Calculated properties

## VOF (P41212)
r2SCAN results
V/N: 10.9 Å^3/atom

## P4S9 (P21/c, #14), uniaxial strain ∥ [100]: -2%
PET-OMAD-S+D3(BJ) (machine-learned potential) results
V/N: 21.9 Å^3/atom
measured: unstrained P4S9 (P21/c): volume = 25.03 Å³/atom (diffraction)

## Ti2GeN (R-3m, #166)
r²SCAN-L results
V/N: 13.1 Å^3/atom

## AgCuHgSnTe4 (I-4)
PBEsol results
V/N: 31.0 Å^3/atom

## Zn2AuCdY4 (Pmm2, #25)
vdW-DF-C09 results
V/N: 22.3 Å^3/atom

## MgAs2 (Cmce, #64)
r2SCAN results
V/N: 21.6 Å^3/atom

## Ta3N5 (Cmcm, #63)
PBEsol results
V/N: 12.7 Å^3/atom
measured: volume = 12.82 Å³/atom (diffraction)

## Ti2C (P-3m1, #164)
r2SCAN results
V/N: 13.3 Å^3/atom